Calculated properties

## FeSb2S4 [Pnma], at 3 GPa
HSEsol results
remark: doubtful
theoretical smallest direct gap: 1.784 eV

## ordered Al0.5Ga0.5Sb [P3m1]
GW (G₀W₀@PBE) results
theoretical smallest direct gap: 0.739 eV

## Hf2ZrSn3N8 [P1]
HSE06@PBE results
theoretical smallest direct gap: 2.283 eV

## ordered WS1.75Se0.25 [P3m1], at 0.5 GPa
HSE06@PBE results
theoretical smallest direct gap: 1.923 eV

## SnSrS3 [P63mc]
PBEsol+D3(BJ) results
theoretical smallest direct gap: 0.212 eV

## CuK2AsCl6 [Fm-3m]
rSCAN results
theoretical smallest direct gap: 1.835 eV

## moissanite-6H (SiC), +2.4% biaxial strain in the (11-20) plane, other dimensions held
GFN1-xTB (tight binding) results
theoretical smallest direct gap: 2.889 eV
measured: unstrained SiC (cubic, F-43m): smallest direct gap = 6.0 eV (300 K)

## SrBaOSe [P4/mmm]
GW (G₀W₀@PBE) results
theoretical smallest direct gap: 2.688 eV

## SnGeSeTe [R3m], -1% biaxial strain in the (11-20) plane
GGA-PBE results
theoretical smallest direct gap: 0.342 eV

## AlGaO3 [Pmn21], +1% biaxial strain in the (001) plane
GGA-PBEsol results
theoretical smallest direct gap: 2.465 eV
measured: AlGaO3 (alloy, R-3c): band gap = 6.45 eV (film, XPS energy-loss onset)

## Al3GaIn2P2N4 [P1], +2.4% biaxial strain in the (001) plane
HSE06@PBE results
theoretical smallest direct gap: 1.985 eV

## Sc2AlN3 [P-3m1]
r²SCAN results
theoretical smallest direct gap: 2.284 eV

## ordered Zr0.25Ti0.75O2 [P-4m2], at 8 GPa
LDA results
theoretical smallest direct gap: 2.171 eV

## ordered Cd0.5Hg0.5S [P-4m2], +1% uniaxial strain along [110]
PBE0@PBE results
theoretical smallest direct gap: 1.851 eV

## chalcopyrite CdSiAs2 [I-42d]
GGA-PBEsol results
theoretical smallest direct gap: 0.313 eV
measured: band gap = 1.6 eV (chalcopyrite, 298 K)

## In2GaAlP4 [P-4m2]
B3PW91 results
theoretical smallest direct gap: 2.440 eV